Calculated properties

When a neutral S vacancy (site 6 of 6) in PbCdS2 (P1) (24-atom cell) is calculated with PBEsol, the calculated widest gap near the Fermi level is 0.727 eV and the calculated gap between filled and empty levels is 0.727 eV.
When neutral v(N) (next to 6 Sc) in YSc7N8 (Fm-3m) (32-atom cell) is calculated with HSE06, the calculated widest gap near the Fermi level is 0.353 eV and the calculated gap between filled and empty levels is 0.000 eV.
When P(O) (6-fold site) in 12R-Ba4CeMn3O12 (1 in 36) is calculated with HSE06 (remark: not the ground state), the calculated widest gap near the Fermi level is 1.807 eV, the calculated gap between filled and empty levels is 1.807 eV, the net spin moment of the cell is 28 μB and the largest spin moment on one atom is 2.994 μB.
We ran HSE06 on stannite-type copper zinc tin selenide (remark: doubtful) and found that its calculated widest gap near the Fermi level is 0.640 eV. When Cu2ZnSnSe4 (tetragonal, I-4) is measured, the band gap is 1.0 eV.
When neutral Hg(Cd) (site 1 of 3) in MgCd3Hg4Te8 (Pmm2) (32-atom cell) is calculated with revPBE0, the calculated widest gap near the Fermi level is 1.207 eV and the calculated gap between filled and empty levels is 1.207 eV.
When Cs3Ca3SeI8 (Cm) (far pair) is calculated with PBEsol, the calculated widest gap near the Fermi level is 2.774 eV and the calculated gap between filled and empty levels is 0.296 eV.
When Li substituting for Te in α-TeO2 (P41212) (12.5% Li) is calculated with r2SCAN, the calculated widest gap near the Fermi level is 0.833 eV and the calculated gap between filled and empty levels is 0.000 eV. As measured, undoped TeO2 (P41212) has a band gap of 3.58 eV (powder, 295 K, diffuse reflectance).
We ran DD-RSH-CAM on La(Hf) in hafnium trisulphide (HfS3) (P21/m) (1 in 8) and found that its calculated widest gap near the Fermi level is 1.551 eV, its calculated gap between filled and empty levels is 0.565 eV, its net spin moment of the cell is 1 μB and its largest spin moment on one atom is 0.095 μB. As measured, undoped HfS3 (ZrSe3 type, P21/m) has an optical gap of 2.8 eV (optical absorption).